{"formula": "Co4 Cu1 Fe1 Pd1 Pt5", "sg": "Pm, no. 6", "xc": "MACE-MPA-0 (machine-learned potential)", "E_f [eV per atom]": -0.10}
{"formula": "(110)-oriented C2 Hf1 N1 Ti2 surface", "sg": "I4mm, no. 107", "case": "4.4 Å slab", "xc": "DFT-r2SCAN", "average nearest-neighbor distance [Å]": 2.100, "distance between the top and bottom atomic planes of the slab [Å]": 2.243, "shortest nearest-neighbor distance [Å]": 2.010}
{"formula": "RbMg4Sb3", "sg": "R-3m", "case": "neutral Sb vacancy (4-fold site), 32-atom cell, from the pure elements", "xc": "DFT-PBEsol", "E_form [eV]": 2.48}
{"formula": "Mo2 Ti2 V1", "case": "thin film exposing the (0001) face, about 14 Å thick, orientation given in the ordered crystal's axes, with niobium in place of the outermost titanium", "xc": "DFT-r2SCAN", "D(E) averaged from about 0.2 eV below to about 0.2 eV above EF [states/eV per atom]": 1.172}
{"formula": "AlBP2", "sg": "Pmn21", "case": "(100) surface, 15.5 Å film", "xc": "DFT (LDA)", "calculated minimum vertical band gap [eV]": 1.467}
{"formula": "Cu1 Sc3 Si2 Zn3", "sg": "P31m, no. 157", "case": "silicon-site tin, 1 out of 6", "xc": "DFT-HSE06", "D(E) averaged from about 0.4 eV below to about 0.4 eV above EF [states/eV per atom]": 0.233}
{"formula": "Li1 O2", "sg": "Pbca, no. 61", "xc": "MACE-MPA-0 (machine-learned potential)", "remark": "doubtful: it relaxed to a cell whose proportions differ from the given one's by over 8%", "volume [Å^3/atom]": 10.3, "measured": "Li1 O2 (Fm-3m): volume = 8.59 Å³/atom (diffraction)"}
{"formula": "Hf1 Sb3", "sg": "Cmcm, no. 63", "xc": "DFT-r2SCAN", "E_f [eV per atom]": -0.29}
{"formula": "Ba5 Sb4", "sg": "P2₁/c, no. 14", "case": "barium-site radium (site 1 of 3), 1 out of 20", "xc": "SCAN+rVV10", "remark": "doubtful: it includes the strain energy of another functional's geometry", "substitution energy [eV]": 0.32}
{"formula": "Bi1 Pd4 Pt1", "case": "thin film exposing the (010) face, about 8 Å thick, orientation given in the ordered crystal's axes, with nickel in place of the outermost palladium", "xc": "HSE12", "calculated band gap Eg [eV]": 0.00}
{"formula": "Ba1 O4 Si1 Sr1", "sg": "P2₁/m, no. 11", "case": "neutral vacancy on the oxygen sublattice (site 1 of 3), vs. pure elements, 28 atoms/cell", "xc": "N12", "remark": "doubtful: it includes the strain energy of another functional's geometry", "E_form [eV]": 5.86}
{"formula": "Ge4SSe3", "sg": "P21", "case": "Cl substituting for S, 1 in 4", "xc": "rVV10", "calculated maximum bandgap in the neighbourhood of the Fermi energy [eV]": 0.831, "calculated occupied-unoccupied gap [eV]": 0.000, "measured": "GeS0.25Se0.75 (alloy, Pnma): band gap = 1.27 eV (nanostructure, diffuse reflectance)"}
{"formula": "Ag2 Al8 Cu2 Ni3 Pt1", "sg": "Fmm2, no. 42", "xc": "PET-OMat-S (machine-learned potential)", "E_f [eV per atom]": -0.31}
{"formula": "(101)-oriented Al1 Po2 Tl1 surface", "sg": "I4/mcm, no. 140", "case": "8.1 Å slab", "xc": "DFT-r2SCAN", "conduction band minimum below the vacuum level [eV]": 3.36}
{"formula": "B2 NiMn", "sg": "Pm-3m, no. 221", "case": "manganese-site silver, 1 out of 16", "xc": "DFT-r2SCAN", "substitution energy [eV]": 1.14}
{"formula": "Cl6 Hg3 Se2 Zr1", "sg": "P2₁/c, no. 14", "case": "mercury-site gallium (site 1 of 2), 1 out of 6", "xc": "rVV10", "unit cell dimension a [Å]": 6.499, "lattice constant b [Å]": 7.450, "unit-cell edge length c [Å]": 13.68, "mean dopant–neighbour distance over the 2 closest atoms [Å]": 2.714, "relative change in volume per atom [%]": -0.253}